Simulation summary

Q: What does GLLB-SC give for a nanosheet of ordered W<sub>0.5</sub>Mo<sub>0.5</sub>SSe (space group Pm) (layer number N = 1)?
A: The calculated band gap is 2.09 eV.
In the lab, W0.5Mo0.5SSe (alloy, P63/mmc) shows an optical gap of 1.74 eV (nanostructure, UV-Vis absorbance).